Relaxed structures from a DFT study of Si on O's site in MgAl2O4 (Fd-3m)

They can include metastable forms and reference structures, such as a clean host or a free molecule. Learned potentials proposed many of the starting structures, and made any amorphous part.

A periodic cell (Al24Mg12O47Si, charge +4), relaxed in HSE06 with forces of up to 0.10 eV/Å left:
84
Lattice="-8.0847 -4.0424 4.0424 -4.0424 4.0424 8.0847 -4.0424 8.0847 -4.0424" pbc="T T T"
Al -3.985 5.96 -1.972
O -5.832 6.266 -1.923
O -4.059 6.271 -0.152
O -5.847 8.052 -0.138
Al -2.073 2.025 0.047
Al -5.975 6.123 0.01
O -3.909 1.86 0.117
Mg -12.048 4.035 0.077
Al -8.029 4.14 0.07
O -6.127 4.226 0.125
O -7.894 6.041 0.147
O -10.065 4.292 0.222
Mg -7.08 1.018 1.039
Mg -7.032 9.127 1.03
Si -10.786 5.465 1.338
O -3.916 0.088 1.894
O -10.206 1.87 1.918
O -2.141 1.902 1.922
O -7.927 4.243 1.95
O -6.06 6.006 1.917
Al -10.075 -0.055 2.049
Al -4.047 2.018 2.034
Al -6.009 4.064 2.029
Al -7.876 6.116 2.033
Al -2.085 0.044 2.064
O -5.942 2.151 2.112
O -4.125 3.924 2.114
O -11.9 4.294 2.059
O -8.243 7.961 2.115
O -8.172 -0.174 2.168
Mg -5.041 -1.019 3.028
Mg -9.105 3.089 3.019
Mg -4.964 7.089 3.063
O -8.241 6.184 3.883
O -10.009 7.961 3.881
O -9.957 -0.174 3.952
Al -6.1 2.017 3.971
O -4.16 2.128 3.955
O -5.929 3.936 3.954
Al -4.034 4.021 3.997
Al -8.097 8.076 4.028
Al -8.069 0.028 4.055
O -6.183 0.085 4.13
O -8.021 1.905 4.104
Al -12.054 4.14 4.096
O -7.978 10.112 4.147
O -7.933 -2.02 4.191
O -10.175 4.243 4.197
O -11.977 6.041 4.23
Al -10.091 6.116 4.248
O -6.19 8.162 4.154
Mg -11.085 1.019 5.044
Mg -7.074 5.074 5.051
Mg -11.095 9.126 5.092
O -6.293 1.841 5.832
O -7.994 0.085 5.941
O -7.97 8.161 5.934
Al -6.102 0.052 6.022
Al -8.154 2.016 6.025
O -12 4.226 5.998
Al -10.096 4.064 6.115
O -3.909 4.141 6.133
O -10.207 6.006 6.064
Al -12.114 6.123 6.15
O -10.012 2.151 6.182
O -8.171 3.936 6.196
O -5.873 6.117 6.251
O -14.048 6.266 6.293
O -12.262 8.052 6.278
Mg -5.309 2.918 6.817
Mg -9.096 -1.019 7.084
Mg -9.062 7.089 7.16
O -8.17 2.128 7.964
O -10.011 3.924 7.999
Al -10.091 2.017 8.078
Al -8.129 4.022 8.091
Al -14.097 5.961 8.14
O -12.277 6.271 8.066
O -10.23 0.088 8.209
O -12.008 1.86 8.215
O -5.992 4.141 8.216
Al -10.061 0.044 10.042
O -10.203 1.902 9.983
Al -12.078 2.024 10.052

A periodic cell (Al24Mg12O47Si, charge +3, net moment 1 μB), relaxed in HSE06:
84
Lattice="-8.0847 -4.0424 4.0424 -4.0424 4.0424 8.0847 -4.0424 8.0847 -4.0424" pbc="T T T"
Al -3.987 6.049 -1.995
O -5.853 6.281 -1.919
O -4.079 6.271 -0.137
O -5.858 8.052 -0.128
Al -2.055 2.078 -0.021
Al -5.975 6.12 0.012
O -3.903 1.865 0.117
Al -7.98 4.109 0.059
O -6.09 4.224 0.111
O -10.034 4.193 0.23
O -7.901 6.006 0.168
Mg -7.063 1.041 1.026
Mg -7.04 9.115 1.047
Si -10.442 5.143 1.682
O -3.923 0.083 1.91
O -10.211 1.917 1.913
O -2.129 1.9 1.906
O -7.841 4.182 1.948
O -6.047 6.003 1.926
Al -4.026 2.015 2.034
Al -5.968 4.047 2.032
O -8.226 -0.092 2.082
Al -2.098 0.05 2.057
O -5.913 2.143 2.114
O -4.105 3.921 2.134
O -11.894 4.192 2.09
Al -7.862 6.076 2.065
O -8.262 7.925 2.104
Mg -9.079 3.083 3.046
Mg -5.058 -1.042 3.052
Mg -4.99 7.103 3.107
O -8.248 -1.892 3.877
O -10.042 -0.092 3.898
O -8.215 6.175 3.91
O -10.021 7.925 3.862
Al -8.116 -0.001 4.008
Al -6.093 2 3.981
O -4.148 2.117 3.961
O -5.917 3.919 3.954
Al -4.029 4.019 4.034
Al -8.108 8.089 4.017
Mg -8.005 -3.784 4.12
O -6.209 0.088 4.103
O -8.008 1.904 4.117
Al -12.066 4.109 4.144
O -6.228 8.234 4.112
O -7.977 10.184 4.148
O -11.956 6.006 4.223
O -10.177 4.183 4.284
Al -10.06 6.076 4.263
Mg -7.078 5.03 5.046
Mg -11.098 1.041 5.062
Mg -11.078 9.115 5.084
O -8.022 0.088 5.915
O -6.267 1.828 5.857
O -8.013 8.234 5.897
Al -6.145 0.007 5.979
Al -8.144 2.001 6.032
O -12.013 4.224 6.034
Al -6.075 8.086 6.05
O -3.921 4.141 6.106
O -10.198 6.003 6.078
Al -12.112 6.12 6.15
O -5.99 6.197 6.134
O -10.011 2.143 6.211
O -8.171 3.919 6.207
Al -10.093 4.047 6.157
O -14.043 6.281 6.272
O -12.253 8.052 6.266
Mg -5.239 2.869 6.885
Mg -9.073 -1.042 7.066
Mg -9.017 7.103 7.134
O -8.163 2.117 7.977
O -9.991 3.921 8.019
O -12.262 6.271 8.046
Al -10.09 2.015 8.098
Al -8.091 4.019 8.096
Al -14.119 6.049 8.138
O -10.214 0.083 8.202
O -12.007 1.865 8.222
O -6.019 4.141 8.203
Al -10.068 0.05 10.026
O -10.219 1.9 9.996
Al -12.146 2.078 10.07

A periodic cell (Al24Mg12O47Si, charge +2), relaxed in HSE06 with forces of up to 0.18 eV/Å left:
84
Lattice="-8.0847 -4.0424 4.0424 -4.0424 4.0424 8.0847 -4.0424 8.0847 -4.0424" pbc="T T T"
Al -4.07 6.068 -1.973
O -6.002 6.14 -1.853
O -9.962 3.883 -0.265
O -4.144 6.196 -0.078
O -5.972 7.98 -0.055
Al -2.041 2.051 0.001
Al -8.108 4.086 -0.035
Al -6.062 6.085 0.02
O -3.937 1.912 0.123
O -6.227 4.167 0.21
O -7.967 6.001 0.19
Mg -11.638 4.503 0.488
Mg -7.06 1.022 1.028
Mg -7.079 9.143 0.991
O -3.959 0.105 1.918
O -10.229 1.913 1.898
O -2.154 1.901 1.924
Al -10.097 0.014 2.032
Al -4.036 2.023 2.033
O -8.274 4.312 1.961
O -6.12 5.961 1.965
O -8.185 -0.091 2.139
Al -2.092 -0.016 2.061
O -5.98 2.175 2.144
O -4.128 3.935 2.139
Al -5.964 4.066 2.056
Si -9.998 5.086 2.12
Al -7.894 6.25 2.117
O -12.391 3.885 2.165
O -8.194 8.058 2.165
Mg -4.981 7.135 3.042
Mg -5.071 -1.042 3.055
Mg -9.067 2.858 3.06
O -10.164 4.319 3.839
O -8.231 -1.902 3.898
O -9.991 -0.09 3.945
O -4.177 2.151 3.937
O -5.971 3.949 3.925
O -9.963 8.055 3.933
Al -6.066 2.02 4.032
Al -12.161 4.088 4.018
O -8.114 6.302 4.012
Al -8.065 -0.044 4.065
Al -4.036 4.052 4.051
Al -8.044 8.188 4.084
O -6.158 8.242 4.139
O -6.152 0.086 4.194
O -7.952 1.868 4.179
O -11.938 6.002 4.16
Al -10.009 6.246 4.236
O -7.966 10.117 4.162
Mg -11.135 9.142 5.049
Mg -11.103 1.022 5.071
Mg -7.056 5.078 5.075
O -6.203 1.917 5.927
O -11.916 4.165 5.9
O -7.935 0.086 5.978
O -3.932 4.156 5.988
O -10.161 5.959 6.011
O -7.989 8.242 5.969
Al -6.052 0.081 6.077
Al -8.098 2.02 6.064
O -13.98 6.139 6.124
Al -12.106 6.085 6.065
O -9.986 2.176 6.15
O -8.205 3.949 6.161
Al -10.074 4.066 6.174
O -5.96 6.209 6.17
O -12.183 7.979 6.155
Mg -5.132 3 6.997
Mg -9.074 -1.041 7.058
Mg -9.085 7.135 7.148
O -8.192 2.151 7.954
O -9.99 3.935 8.006
O -12.205 6.193 7.981
Al -10.097 2.021 8.095
Al -8.076 4.051 8.096
Al -14.1 6.067 8.057
O -10.212 0.105 8.169
O -12.007 1.911 8.192
O -6.142 4.156 8.197
Al -10.068 -0.017 10.035
O -10.205 1.9 9.976
Al -12.129 2.051 10.087

A periodic cell (Al24Mg12O47Si, charge +1, net moment 3 μB), relaxed in HSE06:
84
Lattice="-8.0847 -4.0424 4.0424 -4.0424 4.0424 8.0847 -4.0424 8.0847 -4.0424" pbc="T T T"
Al -2.038 4.061 -2.027
Al -4.045 6.064 -1.98
Al -6.072 8.088 -1.965
O -5.943 6.176 -1.89
O -9.974 3.918 -0.119
O -4.128 6.186 -0.088
O -5.932 7.982 -0.075
Al -2.044 2.067 -0.002
Al -8.053 4.06 0.027
Al -6.016 6.068 0.007
O -3.909 1.89 0.127
O -6.129 4.169 0.131
O -7.898 5.971 0.119
Mg -11.83 4.367 0.307
Mg -7.056 1.028 1.035
Mg -7.054 9.11 1.02
Si -10.37 5.774 1.768
O -3.91 0.097 1.926
O -10.233 1.921 1.905
O -2.128 1.912 1.928
O -7.894 4.159 1.93
O -6.098 5.974 1.938
Al -4.017 2.02 2.05
Al -6.008 4.046 2.025
Al -7.922 6.088 2.034
O -8.22 -0.087 2.109
O -5.918 2.147 2.124
O -8.227 7.997 2.131
O -12.256 3.918 2.163
O -4.12 3.93 2.154
Mg -9.135 3.1 3.002
Mg -5.059 -1.023 3.078
Mg -5.019 7.095 3.086
O -8.245 -1.876 3.893
O -10.029 -0.087 3.918
O -5.933 3.947 3.95
O -8.216 6.201 3.922
O -10.007 7.997 3.911
Al -8.113 0.034 4.024
Al -6.101 2.049 3.991
O -4.16 2.142 3.967
Al -8.101 8.119 4.036
O -6.205 0.166 4.108
O -8.02 1.952 4.117
Al -4.027 4.037 4.059
Al -12.111 4.06 4.084
O -6.211 8.223 4.136
O -7.992 10.122 4.145
O -10.208 4.159 4.243
O -12.019 5.971 4.24
Al -10.103 6.087 4.215
Mg -7.09 5.059 5.047
Mg -11.102 1.028 5.082
Mg -11.118 9.11 5.084
O -8.029 0.166 5.932
O -6.253 1.925 5.885
O -8.001 8.223 5.926
Al -6.101 0.118 6.036
Al -8.146 2.049 6.036
O -12.006 4.169 6.008
O -10.199 5.974 6.04
Al -10.113 4.046 6.13
O -3.927 4.163 6.086
Al -12.131 6.068 6.121
Al -14.102 8.088 6.065
O -10.013 2.147 6.22
O -8.188 3.946 6.204
O -14.028 6.176 6.194
O -5.985 6.2 6.153
O -12.212 7.982 6.206
Mg -5.184 2.945 6.954
Mg -9.06 -1.023 7.079
Mg -9.052 7.095 7.119
O -8.17 2.142 7.978
O -9.984 3.93 8.018
O -12.225 6.186 8.01
Al -10.088 2.02 8.12
Al -8.079 4.037 8.111
Al -14.118 6.064 8.093
O -10.212 0.097 8.228
O -12.011 1.889 8.229
O -6.053 4.163 8.21
O -10.209 1.912 10.01
Al -12.14 2.066 10.094

A periodic cell (Al24Mg12O47Si, net moment 2 μB), relaxed in HSE06 with forces of up to 0.10 eV/Å left:
84
Lattice="-8.0847 -4.0424 4.0424 -4.0424 4.0424 8.0847 -4.0424 8.0847 -4.0424" pbc="T T T"
Al -4.05 6.057 -1.979
Al -6.088 8.06 -1.974
O -5.965 6.148 -1.879
O -9.952 3.859 -0.194
O -4.134 6.172 -0.077
O -5.943 7.97 -0.076
Al -2.049 2.05 -0.021
Al -8.064 4.057 0.019
Al -6.026 6.062 0.012
O -3.919 1.89 0.118
O -6.132 4.16 0.129
O -7.9 5.964 0.117
Mg -11.681 4.479 0.444
Mg -7.048 1.022 1.028
Mg -7.045 9.116 0.999
Si -10.327 5.833 1.797
O -3.929 0.087 1.926
O -10.218 1.926 1.906
O -2.133 1.899 1.916
O -7.892 4.153 1.924
O -6.112 5.97 1.939
Al -10.105 0.026 2.019
Al -4.021 2.013 2.039
Al -6.018 4.044 2.02
O -8.205 -0.09 2.105
O -5.918 2.142 2.121
O -4.123 3.926 2.143
Al -7.952 6.118 2.065
O -12.319 3.859 2.173
O -8.159 8.052 2.166
Mg -9.13 3.108 2.995
Mg -5.076 -1.046 3.09
Mg -5.023 7.097 3.068
O -8.287 -1.885 3.837
O -10.02 -0.09 3.919
O -4.153 2.137 3.947
O -5.929 3.939 3.94
Al -8.094 0.013 4.03
Al -6.091 2.042 3.999
Al -4.022 4.03 4.047
O -8.151 6.234 3.973
O -9.958 8.051 3.966
O -6.192 0.172 4.111
O -8.006 1.95 4.118
Al -12.106 4.057 4.061
Al -8.067 8.137 4.057
O -10.2 4.152 4.232
O -12.007 5.964 4.224
Al -10.06 6.117 4.173
O -6.174 8.23 4.15
O -7.965 10.105 4.159
Mg -7.075 5.043 5.05
Mg -11.097 1.022 5.077
Mg -11.126 9.116 5.08
O -8.013 0.172 5.933
O -6.221 1.93 5.904
Al -8.125 2.042 6.034
O -3.924 4.149 6.02
O -11.995 4.16 5.993
O -10.185 5.97 6.013
Al -14.099 8.06 6.036
O -7.974 8.229 5.951
Al -6.043 0.105 6.082
Al -10.105 4.044 6.106
Al -12.112 6.062 6.098
O -5.992 6.204 6.132
O -10.003 2.142 6.207
O -8.184 3.939 6.195
O -14.004 6.148 6.159
O -12.2 7.97 6.182
Mg -9.034 -1.046 7.049
Mg -5.133 2.964 6.992
Mg -9.057 7.097 7.102
O -8.177 2.137 7.972
O -9.982 3.926 8.002
O -12.202 6.172 7.99
Al -10.086 2.013 8.103
Al -8.077 4.03 8.103
Al -14.104 6.057 8.075
O -10.199 0.087 8.196
O -12.007 1.891 8.206
O -6.104 4.149 8.2
O -10.208 1.899 9.991
Al -12.146 2.05 10.076

A periodic cell (Al24Mg12O47Si, charge -1, net moment 1 μB), relaxed in HSE06:
84
Lattice="-8.0847 -4.0424 4.0424 -4.0424 4.0424 8.0847 -4.0424 8.0847 -4.0424" pbc="T T T"
Al -4.052 6.058 -1.984
Al -6.091 8.054 -1.973
O -5.968 6.147 -1.884
O -9.95 3.854 -0.207
O -4.139 6.171 -0.076
O -5.947 7.964 -0.074
Al -2.049 2.044 -0.027
Al -8.053 4.052 0.019
Al -6.031 6.059 0.012
O -3.915 1.888 0.121
O -6.102 4.162 0.103
O -7.893 5.944 0.109
Mg -11.623 4.535 0.501
Mg -7.053 1.038 1.049
Mg -7.05 9.105 1.004
Si -10.284 5.865 1.839
O -3.931 0.081 1.942
O -10.222 1.935 1.903
O -2.126 1.894 1.913
O -7.815 4.096 1.9
O -6.11 5.959 1.937
Al -10.113 0.031 2.012
Al -4.01 2.008 2.045
Al -5.984 4.042 1.997
O -8.222 -0.091 2.091
O -5.887 2.156 2.101
O -4.095 3.932 2.139
Al -7.972 6.066 2.099
O -12.331 3.854 2.174
O -8.143 8.043 2.174
Mg -9.181 3.22 2.944
Mg -5.104 -1.054 3.138
Mg -5.041 7.086 3.08
O -8.302 -1.888 3.823
O -10.033 -0.091 3.903
O -4.143 2.138 3.944
O -5.908 3.945 3.934
Al -8.108 0.039 4.017
O -6.231 0.24 4.029
Al -6.111 2.066 3.982
Al -4.006 4.024 4.046
O -8.1 6.234 4.025
O -9.951 8.044 3.981
Al -8.076 8.13 4.048
O -8.034 2.015 4.091
Al -12.106 4.052 4.072
O -12.015 5.944 4.231
Al -10.026 6.067 4.152
O -6.172 8.236 4.153
O -7.965 10.098 4.159
O -10.224 4.097 4.309
Mg -11.075 1.038 5.072
Mg -7.059 5.015 5.065
Mg -11.121 9.106 5.075
O -8.096 0.24 5.894
O -6.229 1.926 5.896
Al -6.084 0.066 6.042
Al -8.142 2.067 6.013
O -3.926 4.14 6.005
O -12.022 4.162 6.022
O -10.188 5.96 6.014
Al -14.098 8.053 6.034
O -7.971 8.236 5.952
Al -10.128 4.042 6.14
Al -12.113 6.059 6.094
O -5.996 6.199 6.129
O -10.024 2.156 6.237
O -8.191 3.945 6.216
O -14.008 6.146 6.156
O -12.198 7.964 6.177
Mg -8.987 -1.054 7.021
Mg -5.126 2.955 6.998
Mg -9.044 7.086 7.083
O -8.18 2.139 7.981
O -9.986 3.932 8.029
O -12.2 6.171 7.985
Al -10.08 2.009 8.115
Al -8.079 4.024 8.118
Al -14.108 6.057 8.072
O -10.183 0.081 8.194
O -12.003 1.888 8.209
O -6.12 4.14 8.198
O -10.211 1.893 9.999
Al -12.152 2.044 10.076

A periodic cell (Al24Mg12O47Si, charge -2), relaxed in HSE06 with forces of up to 0.19 eV/Å left:
84
Lattice="-8.0847 -4.0424 4.0424 -4.0424 4.0424 8.0847 -4.0424 8.0847 -4.0424" pbc="T T T"
Al -4.042 6.056 -1.99
Al -6.093 8.04 -1.973
O -5.939 6.14 -1.901
O -9.949 3.844 -0.206
O -4.127 6.162 -0.077
O -5.944 7.946 -0.078
Al -2.049 2.031 -0.029
Al -8.045 4.05 0.012
O -7.812 5.911 0.021
Al -6.002 6.036 -0.007
O -3.914 1.882 0.124
O -6.065 4.138 0.095
Mg -11.58 4.574 0.545
Mg -7.026 9.119 0.986
Mg -7.049 1.037 1.067
O -10.213 1.936 1.912
O -2.12 1.887 1.911
O -7.799 4.073 1.871
Si -10.268 5.928 1.85
O -6.119 5.955 1.92
Al -10.113 0.026 2.012
O -3.937 0.069 1.961
Al -4.005 1.999 2.05
Al -5.979 4.044 1.983
Al -8.008 6.086 2.028
O -8.228 -0.098 2.089
O -5.876 2.163 2.096
O -4.085 3.933 2.138
O -12.33 3.845 2.176
O -8.117 8.108 2.183
Mg -9.201 3.279 2.923
Mg -5.064 7.065 3.087
Mg -5.155 -1.109 3.252
O -8.31 -1.896 3.815
O -10.035 -0.098 3.898
O -4.141 2.142 3.941
O -5.903 3.958 3.925
Al -8.111 0.054 4.013
O -6.26 0.283 3.996
Al -6.122 2.089 3.977
Al -3.991 4.02 4.039
O -8.113 6.249 4.011
O -9.943 8.11 4.005
Al -8.078 8.124 4.047
O -8.047 2.058 4.08
Al -12.113 4.049 4.08
Al -10.1 6.083 4.114
O -6.166 8.232 4.167
O -7.952 10.098 4.172
O -10.253 4.075 4.325
O -12.1 5.912 4.31
Mg -7.082 5.022 5.043
Mg -11.059 1.037 5.075
Mg -11.139 9.12 5.099
O -8.124 0.283 5.867
O -6.234 1.95 5.891
Al -8.148 2.09 6.003
O -3.927 4.13 5.99
O -10.205 5.955 6.005
Al -14.098 8.04 6.032
O -7.958 8.232 5.958
Al -6.068 0.085 6.063
Al -10.141 4.045 6.146
O -12.029 4.138 6.057
Al -12.131 6.037 6.122
O -6.002 6.187 6.123
O -10.028 2.163 6.248
O -8.2 3.959 6.222
O -14.024 6.14 6.184
O -12.203 7.946 6.18
Mg -8.878 -1.106 6.972
Mg -5.111 2.949 7.014
Mg -9.037 7.064 7.06
O -8.184 2.143 7.984
O -9.987 3.934 8.04
O -12.201 6.161 7.997
Al -10.075 2 8.119
Al -8.086 4.02 8.134
Al -14.114 6.055 8.081
O -10.164 0.069 8.187
O -12 1.882 8.21
O -6.134 4.13 8.198
O -10.213 1.886 10.004
Al -12.154 2.031 10.075

A periodic cell (Al24Mg12O47Si, charge +5, net moment 1 μB), relaxed in DD-RSH-CAM:
84
Lattice="-8.0847 -4.0424 4.0424 -4.0424 4.0424 8.0847 -4.0424 8.0847 -4.0424" pbc="T T T"
Al -4.046 6.093 -2.049
O -5.883 6.256 -1.921
O -5.863 8.03 -0.169
O -4.024 6.246 -0.146
Al -2.065 2.084 0.001
Al -8.021 4.117 -0.046
Al -6.011 6.105 -0.015
O -3.916 1.916 0.118
O -7.898 6.013 0.109
O -9.998 4.005 0.205
O -6.164 4.188 0.154
Mg -7.118 1.08 1.043
Mg -7.055 9.137 0.977
O -3.943 0.115 1.888
O -2.154 1.929 1.908
O -10.125 2.273 1.937
O -8.253 4.265 1.882
O -6.122 5.952 1.913
Al -2.132 0.048 2.027
Al -4.065 2.02 2.045
Si -9.966 4.014 1.983
Al -7.931 6.153 1.993
O -8.242 -0.079 2.095
O -5.968 2.168 2.134
O -11.877 3.993 2.071
Al -6.011 4.032 2.053
O -8.232 7.984 2.094
O -4.19 3.889 2.182
Mg -5.071 -1.011 3.047
Mg -4.998 7.123 3.037
O -10.131 4.209 3.728
O -8.291 -1.777 3.885
O -10.031 0.101 3.882
Mg -9.709 2.25 3.854
O -5.961 3.961 3.93
O -8.226 6.236 3.856
O -9.991 7.988 3.861
Al -8.033 0.017 4.044
Al -6.089 2.058 4.006
O -4.177 2.159 3.958
Al -4.067 4.046 4.043
Al -12.107 4.13 4.012
Al -8.072 8.141 4.01
Al -10.066 6.148 4.136
O -7.921 10.102 4.146
O -6.162 0.119 4.165
O -7.927 1.895 4.179
O -11.938 5.995 4.154
O -6.156 8.28 4.162
Mg -7.824 -3.513 4.274
Mg -7.131 5.051 5.016
Mg -11.115 9.156 5.034
Mg -11.27 0.942 5.175
O -6.214 1.951 5.916
O -11.931 4.193 5.89
O -10.16 5.948 5.941
O -7.921 8.287 5.921
O -7.943 0.128 5.956
Al -6.077 0.165 6.022
O -9.996 2.217 5.987
Al -6.058 7.992 6.029
Al -8.074 2.048 6.072
O -3.878 4.206 6.124
Al -12.106 6.116 6.057
O -8.224 3.971 6.211
Al -10.095 4.096 6.233
O -6.001 6.19 6.168
O -14.024 6.267 6.177
O -12.264 8.048 6.189
Mg -9.06 -1.011 7.033
Mg -5.126 2.962 6.973
Mg -9.051 7.116 7.087
O -8.224 2.167 7.948
O -12.23 6.25 7.934
O -10.029 3.929 8.019
Al -14.094 6.074 8.029
O -10.236 0.139 8.145
Al -10.111 2.044 8.124
Al -8.113 4.07 8.094
O -12.012 1.899 8.196
O -5.996 4.192 8.241
Al -10.076 0.045 9.951
O -10.217 1.911 9.991
Al -12.138 2.096 10.068

A periodic cell (Al24Mg12O47Si, charge +4), relaxed in DD-RSH-CAM:
84
Lattice="-8.0847 -4.0424 4.0424 -4.0424 4.0424 8.0847 -4.0424 8.0847 -4.0424" pbc="T T T"
Al -3.984 5.944 -1.973
O -5.826 6.269 -1.921
O -4.062 6.271 -0.161
O -5.843 8.049 -0.148
Al -2.079 2.022 0.048
Al -5.973 6.123 0.006
O -3.909 1.855 0.119
Mg -12.043 4.034 0.082
Al -8.027 4.141 0.069
O -6.128 4.226 0.124
O -7.886 6.037 0.145
O -10.069 4.307 0.231
Mg -7.08 1.02 1.044
Mg -7.035 9.128 1.024
Si -10.799 5.459 1.325
O -3.916 0.089 1.888
O -10.207 1.857 1.917
O -2.152 1.898 1.918
O -7.918 4.244 1.94
O -6.062 6.003 1.91
Al -4.049 2.018 2.032
Al -6.009 4.063 2.023
Al -7.869 6.113 2.029
Al -10.07 -0.061 2.054
Al -2.093 0.043 2.061
O -5.939 2.154 2.119
O -4.131 3.922 2.111
O -11.892 4.308 2.056
O -8.242 7.955 2.121
O -8.172 -0.183 2.175
Mg -5.047 -1.019 3.032
Mg -9.105 3.09 3.019
Mg -4.968 7.084 3.058
O -4.16 2.137 3.947
O -5.923 3.936 3.946
O -8.246 6.183 3.879
O -10.003 7.955 3.882
O -9.949 -0.183 3.953
Al -6.097 2.022 3.974
Al -4.033 4.023 3.98
Al -8.096 8.061 4.029
Al -8.066 0.035 4.059
O -6.185 0.101 4.135
O -8.014 1.908 4.11
Al -12.055 4.142 4.097
O -7.927 -2.019 4.197
O -10.184 4.244 4.207
O -11.979 6.037 4.239
O -6.192 8.158 4.159
O -7.963 10.115 4.162
Al -10.095 6.113 4.256
Mg -11.081 1.02 5.044
Mg -7.074 5.069 5.05
Mg -11.1 9.128 5.089
O -6.288 1.853 5.837
O -7.99 0.101 5.94
O -7.966 8.158 5.933
Al -6.101 0.069 6.023
Al -8.15 2.022 6.028
O -12 4.226 5.996
Al -10.102 4.062 6.115
O -3.9 4.15 6.145
O -10.215 6.003 6.063
O -10.006 2.154 6.186
O -8.179 3.936 6.202
Al -12.119 6.123 6.151
O -5.868 6.119 6.257
O -14.046 6.269 6.298
O -12.272 8.049 6.282
Mg -5.3 2.928 6.825
Mg -9.093 -1.019 7.078
Mg -9.066 7.084 7.157
O -8.178 2.137 7.964
O -10.014 3.922 7.994
Al -10.093 2.018 8.075
Al -8.145 4.023 8.091
Al -14.097 5.945 8.141
O -12.285 6.271 8.063
O -10.236 0.089 8.209
O -12.006 1.855 8.216
O -5.979 4.15 8.225
Al -10.064 0.043 10.033
O -10.207 1.898 9.973
Al -12.077 2.021 10.046

A periodic cell (Al24Mg12O47Si, charge +3, net moment 1 μB), relaxed in DD-RSH-CAM with forces of up to 0.15 eV/Å left:
84
Lattice="-8.0847 -4.0424 4.0424 -4.0424 4.0424 8.0847 -4.0424 8.0847 -4.0424" pbc="T T T"
Al -3.986 6.041 -2.001
O -5.849 6.286 -1.917
O -4.084 6.275 -0.144
O -5.856 8.05 -0.138
Al -2.055 2.082 -0.024
Al -5.971 6.119 0.006
O -3.897 1.863 0.119
Al -7.967 4.107 0.053
O -6.085 4.226 0.109
O -10.044 4.18 0.234
O -7.891 5.997 0.162
Mg -7.066 1.044 1.028
Mg -7.042 9.118 1.041
Si -10.419 5.047 1.706
O -3.925 0.088 1.903
O -10.213 1.907 1.911
O -2.138 1.896 1.906
O -7.821 4.183 1.933
O -6.05 6.004 1.918
Al -4.028 2.02 2.032
Al -5.966 4.045 2.027
O -8.226 -0.094 2.087
Al -2.113 0.047 2.053
O -5.91 2.145 2.119
O -4.112 3.922 2.132
O -11.891 4.18 2.081
Al -7.854 6.073 2.053
O -8.26 7.92 2.111
Mg -5.065 -1.043 3.058
Mg -9.072 3.085 3.052
Mg -4.995 7.099 3.106
O -8.264 -1.882 3.861
O -10.037 -0.094 3.899
O -5.913 3.92 3.947
O -8.226 6.171 3.899
O -10.014 7.92 3.864
Al -8.115 0.002 4.009
Al -6.088 2.007 3.983
O -4.147 2.127 3.956
Al -4.032 4.023 4.02
Al -8.105 8.071 4.02
Mg -8.008 -3.759 4.117
O -6.21 0.099 4.115
O -7.998 1.907 4.127
O -6.231 8.234 4.116
Al -12.071 4.107 4.158
O -11.963 5.997 4.233
O -7.967 10.186 4.158
O -10.191 4.183 4.303
Al -10.072 6.073 4.27
Mg -7.078 5.033 5.047
Mg -11.097 1.044 5.059
Mg -11.084 9.118 5.082
O -8.01 0.099 5.915
O -6.26 1.837 5.864
O -8.008 8.234 5.894
Al -6.139 0.026 5.986
Al -8.141 2.007 6.037
O -12.016 4.226 6.04
O -3.914 4.151 6.113
O -10.206 6.005 6.075
O -5.991 6.206 6.134
Al -6.072 8.087 6.052
O -10.005 2.145 6.214
O -8.178 3.92 6.212
Al -10.098 4.046 6.158
Al -12.119 6.119 6.153
O -14.042 6.286 6.275
O -12.263 8.05 6.268
Mg -5.223 2.871 6.901
Mg -9.067 -1.043 7.059
Mg -9.018 7.099 7.129
O -8.169 2.127 7.977
O -9.993 3.922 8.013
O -12.269 6.275 8.041
Al -10.093 2.02 8.096
Al -8.104 4.023 8.093
Al -14.125 6.041 8.138
O -10.222 0.088 8.2
O -12.006 1.863 8.227
O -6.012 4.151 8.211
Al -10.071 0.047 10.011
O -10.219 1.896 9.986
Al -12.149 2.082 10.07
